Calculated properties

| Crystal | Symmetry | System | Theory | Remark | Result | measured |
|---|---|---|---|---|---|---|
| MgGeAs2 | I-42d, tetragonal | - | rev-vdW-DF2 | - | volume per atom 25 Å³/atom | - |
| RbFe4Sb12 | Im-3, cubic | - | DFT (r2SCAN) | - | G-modulus 55 GPa; Young's modulus 128 GPa | - |
| AuSb4P5 | P-3m1, trigonal | - | r2SCAN+rVV10 | - | formation energy per atom 0.2 eV/atom | - |
| Ba2LaSc2AlO8 | Pmc21, orthorhombic | - | DFT (r2SCAN) | - | B0 127 GPa | - |
| monoclinic WO2 | - | no spin | DFT (r2SCAN) | - | formation energy per atom -1.9 eV/atom | WO2 (P21/c): formation enthalpy = -589.5 kJ/mol (298.15 K) |
| GaAl2V3O12 | C2, monoclinic | - | r2SCAN, Reuss's bound at 300 K | - | r2SCAN Reuss-averaged bulk modulus at 300 K 13.9 GPa | - |
| NaMoO2 | C2/m, monoclinic | - | hybrid DFT (HSE06) | - | calculated minimum direct band gap 1.85 eV; ρ 5.76 g/cm³; decomposition energy (negative if stable) 73 meV atom⁻¹ | - |
| AcFe5P3 | Cmcm, orthorhombic | - | DFT (r2SCAN) | - | G-modulus 66 GPa; Young's modulus 168 GPa | - |
| Nb2V9SiB6 | P4/mcc, tetragonal | - | DFT (r2SCAN) | - | ρ 6.20 g/cm³; decomposition energy (negative if stable) 109 meV atom⁻¹; E_coh per atom 6.04 eV/atom; total DOS at the Fermi energy 0.36 per eV per atom | - |
| BaY2TiO6 | P63/mcm, hexagonal | - | DFT (r2SCAN) | - | volume per atom 18 Å³/atom | - |
| BaFe2TeO6 | Cmc21, orthorhombic | - | DFT (r2SCAN) | - | B0 76 GPa | - |
| MgZnS2 | I-42d, tetragonal | - | derived from r2SCAN+rVV10 and from the RPA on formation and cohesion (on r2SCAN's orbitals) | - | volumetric heat of formation (RPA, exothermic positive) 10.44 kJ/cm³ | - |
| FeScSe3 | Fmm2, orthorhombic | - | r2SCAN+rVV10 | - | magnetic moment 0.0 μB/atom | - |
| Ac2Ge3 | I-42d, tetragonal | - | DFT (r2SCAN) | - | B0 62 GPa | - |
| MnSi | P21/c, monoclinic | - | DFT (r2SCAN) | the magnetic order is undecided | largest local moment 2.07 μ_B; saturation magnetisation μ_0M_s 0.96 T; absolute DOS spin polarization at EF 72 %; energy change from FM to the most stable non-FM ordering 1 meV per magnetic atom | MnSi (B20, P213): saturation magnetisation = 0.205 T (bulk); MnSi (cubic B20, P213): ordered moment = 0.4 μB (for Mn, 0 K) |
| Sr2BiFeO6 | P21/c, monoclinic | - | r2SCAN+U | - | volume per atom 13 Å³/atom | - |
| Cu4PdAl5O10 | R-3m, rhombohedral | - | PBEsol+DMFT at 600 K, paramagnetic | - | DMFT mass enhancement 1.08; Sommerfeld parameter γ per f.u. in dynamical mean-field theory (DMFT) 25.1 mJ/(mol K²); largest single-axis instantaneous local moment from dynamical mean-field theory 0.71 μ_B; largest screened local moment along one axis from paramagnetic DMFT 0.22 μ_B; gap in the paramagnetic DMFT spectral function 0.0 eV | - |
| HgReO3 | Pmma | no spin | r2SCAN+rVV10 | - | volume per atom 16 Å³/atom | - |
| SnSbTe | R-3m, rhombohedral | - | r2SCAN+rVV10 | - | B0 29 GPa | - |
| Li2Ca2NdYF12 | Pc, monoclinic | - | r2SCAN0 | 4f levels left out | calculated band-gap energy (incl. SOC) 11.69 eV | - |
| CuAu-ordered InGaSb2 | P-4m2 | - | r2SCAN+rVV10 | - | volume per atom 32 Å³/atom | - |
| NbRe2Rh5 | Pmmn | (011) surface | DFT (r2SCAN) | - | surface energy γ 2.8 J/m2 | - |
| NaAgSiF6 | C2/m, monoclinic | - | DFT (r2SCAN) | - | calculated band gap 4.1 eV | - |
| ScRu3Au | Pbcm, orthorhombic | - | DFT (r2SCAN) | - | formation energy per atom -0.2 eV/atom | - |
| ZnInPTe | Pmn21 | - | r2SCANh | - | calculated minimum direct band gap 1.74 eV; ρ 5.22 g/cm³; decomposition energy (negative if stable) 5 meV atom⁻¹ | - |
| MgMoCo | Imma | - | DFT (r2SCAN) | - | volume per atom 15 Å³/atom | - |
| ZrSiO4 | P2/c | - | DFT (r2SCAN) | - | ρ 5.27 g/cm³; E_coh per atom 6.86 eV/atom | ZrSiO4 (zircon, I41/amd): density = 4.69 g/cm³ (298 K) |
| V4MnFe3 | P4/mmm, tetragonal | - | DFT (r2SCAN) | - | largest local moment 2.87 μ_B; saturation magnetisation μ_0M_s 0.62 T; absolute DOS spin polarization at EF 1 % | - |
| tetragonal V2O(PO4) | - | - | r2SCAN+U | - | largest local moment 1.92 μ_B; saturation magnetisation μ_0M_s 0.65 T; absolute DOS spin polarization at EF 100 % | V2O(PO4) (C2/c): ordered moment = 1.2 μB (single crystal, for V, 4 K, single-crystal neutron diffraction); VP0.5O2.5 (alloy, C2/c): saturation moment per atom = 0.0775 μB (2 K, magnetisation) |
| NbGe3 | I4/mmm, tetragonal | - | DFT (r2SCAN) | - | volume per atom 18 Å³/atom | - |
| Ge3WN4 | P1, triclinic | - | DFT (r2SCAN) | - | magnetic moment 0.0 μB/atom | - |
| YZrAsS5 | P21, monoclinic | - | r2SCAN+rVV10 | - | ρ 4.20 g/cm³; decomposition energy (negative if stable) 97 meV atom⁻¹; E_coh per atom 5.01 eV/atom | - |